When trigonal CoPt₂Cu₂ in P-3m1, #164 is calculated with OFR2, the calculated band gap is 0.00 eV. Experimentally, TiS2 (P-3m1) has a band gap of 0.3 eV (give or take 0.1, an indirect gap, at an unstated temperature, by angle-resolved photoemission, on a nearly stoichiometric sample). When rhombohedral titanium disulphide in R-3m, #166 is calculated with r²SCAN+D3(BJ), the calculated band gap is 0.16 eV. Measurements on unstrained NiAs2 (β, rammelsbergite, marcasite type, Pnnm) find a band gap of 0.05 eV (ceramic, thermal gap, approximate, from data at 400-500 K, resistivity vs temperature). When rammelsbergite (NiAs2) in Pnnm (+2.25% biaxial strain in the (001) plane, other dimensions held) is calculated with DFT (PBEsol), the calculated band gap is 0.00 eV. When monoclinic C₇H₁₀O₅ in P2₁, #4 (under 6 GPa pressure) is calculated with HSE06+D3(BJ), the calculated band gap is 6.08 eV.